DFT results

| crystal | space group | system | theory | remark | result | observed |
|---|---|---|---|---|---|---|
| HfCoGe2Si2 | R3m | -3% (11-20) biaxial strain, out-of-plane dimension fixed | PET-MAD-S 1.6 (machine-learned potential) | - | strain-induced change in total energy 30.95 meV/atom; mean biaxial stress (tension positive) -10.96 GPa | - |
| ordered Cd0.5Zn0.5Se | R3m | +1.5% isotropic strain within the (0001) plane | PW91 | - | mean atomic volume 27 Å3/atom | - |
| cubic SrHfO3 | Pm-3m | - | GW (G0W0@LDA) | - | theoretical minimum direct band gap 6.113 eV | SrHfO3 (Pnma): band gap = 6.1 eV (film, spectroscopic ellipsometry) |
| Mg2CdHg3O6 | R3 | +1% isotropic strain within the (0001) plane | HSE06+D3(BJ) | doubtful: it includes the strain energy of another functional's geometry | strain-induced change in total energy 2.241 meV/atom | - |
| K2Be2AsSb | P-6m2 | - | SCAN | - | mean atomic volume 25 Å3/atom | - |
| t-PtBi2 | - | -1.5% isotropic strain within the (0001) plane | GGA-PBEsol | - | mean atomic volume 25 Å3/atom | unstrained PtBi2 (Pa-3): volume = 25.09 Å³/atom (diffraction) |
| GaTaC2 | R3m | using the GaVC2 cell parameters | LDA | - | theoretical E_gap 0.5 eV | - |
| MgZn2O3 | Cm | - | rigid-ion Morse (force field) | - | mean atomic volume 12 Å3/atom | - |
| MnFeSb | P-62m | - | LDA | - | E_form 0.3 eV atom⁻¹ | - |
| KBaFeO3 | Cmce | - | PBE+U | - | largest atomic spin magnetic moment 4.100 Bohr magnetons | - |
| B3 ZnO | - | - | PET-MAD-S 1.6 (machine-learned potential) | - | mean atomic volume 12 Å3/atom | ZnO (P63mc): volume = 11.90 Å³/atom (293 K, diffraction) |
| V2AlC MAX phase | P6_3/mmc | - | r²SCAN | - | density of states within about 0.2 eV of the Fermi energy 0.543 states/eV per atom | - |
| KAu3S2 | C2/m | - | PBE+D3 | doubtful | harmonic average of the effective mass of holes over crystal directions 1.899 m_0 | - |
| Fe4Co3Ni | P4/mmm | ordered P4/mmm structure with 33% unlike-atom pairs | r²SCAN | - | magnetic moment per atom 2.3 μ_B/atom | - |
| HfZrAs2P2 | Pm | under uniaxial strain of -1.2% in the [100] direction | GGA-PBE | - | a 6.597 Å; length of lattice vector b 3.624 Å; c lattice constant 8.946 Å; density 7.478 g cm⁻³; avg. NN distance r_NN 2.644 Å; shortest As–neighbor distance in the first coordination shell 2.561 Å | - |
| ZnMnTe2 | Pmmm | using the CdMnTe2 cell parameters | GGA-PBEsol | - | avg. NN distance r_NN 2.914 Å; mean Zn-site bond distance (CN = 6) 2.922 Å | - |
| chalcopyrite CdSnAs2 | - | - | PET-OMat-S (machine-learned potential) | - | E_form -0.1 eV atom⁻¹ | formation enthalpy = -60.7 kJ/mol |
| ordered In0.75Al0.25N | C2/m | under uniaxial strain of +2% in the [001] direction | GGA-PBEsol | - | longest Al bond length in the first coordination shell 2.262 Å; average lateral strain -0.593 % | - |
| ordered Zr0.4Ti0.6N | I4/mmm | - | GGA-PBEsol | - | mean atomic volume 10 Å3/atom | - |
| hcp Ni | P63/mmc | -2.4% biaxial strain in the (11-20) plane | GGA-PBE | - | theoretical E_gap 0.0 eV | unstrained Ni (Fm-3m): band gap = 0 eV (a metal, no gap) |
| zinc-blende Si0.5Sn0.5 | - | under uniaxial strain of +2% in the [111] direction | PBE0 | doubtful: the step to a band edge, which was taken from another method's bands, may not hold here | theoretical E_gap 1.5 eV | - |
| V2Ti2S7Se | P3m1 | using the V2Sn2S7Se cell parameters | PBE+D3(BJ) | - | magnetic moment per atom 0.2 μ_B/atom | - |
| rock-salt CdO | - | - | GGA-PBE | - | mean atomic volume 14 Å3/atom | volume = 12.95 Å³/atom (diffraction) |
| SnS2 | - | 2D slab | PET-OMAD-S (machine-learned potential) | - | lowest optical phonon frequency at Γ (imaginary shown as negative) 191.5 cm-1 | - |
| Ba2PbP2 | P-4m2 | - | MACE-MPA-0 (machine-learned potential) | - | E_form -0.6 eV atom⁻¹ | - |
| ScGaO3 | Pnma | - | optB88-vdW | doubtful: it includes the strain energy of another functional's geometry | ΔE (vs. C2/m phase) -20.77 meV/atom | - |
| Ti3S2Se4 | P3m1 | - | PBE+D3(BJ) | - | E_form -1.2 eV atom⁻¹ | - |
| GeSi2O6 | C2 | +1% isotropic strain within the (001) plane | r²SCAN | - | a 8.737 Å; length of lattice vector b 4.952 Å; c lattice constant 5.475 Å; density 3.152 g cm⁻³; avg. NN distance r_NN 1.631 Å; shortest Si–neighbor distance in the first coordination shell 1.615 Å | - |
| Co2Si | P63/mmc | - | GGA-PBE | - | mean atomic volume 11 Å3/atom | Co2Si (Pnma): volume = 10.89 Å³/atom (diffraction) |
| Li2Sn | Fm-3m | using the Mg2Sn cell parameters | r²SCAN | - | avg. NN distance r_NN 2.923 Å; mean Li-site bond distance (CN = 4) 2.923 Å | - |
| HfZrTi4N6 | P3m1 | - | PET-OMat-S (machine-learned potential) | - | E_form -1.8 eV atom⁻¹ | - |
| BaSrTi2O6 | Cm | - | PET-MAD-S 1.6 (machine-learned potential) | - | mean atomic volume 12 Å3/atom | - |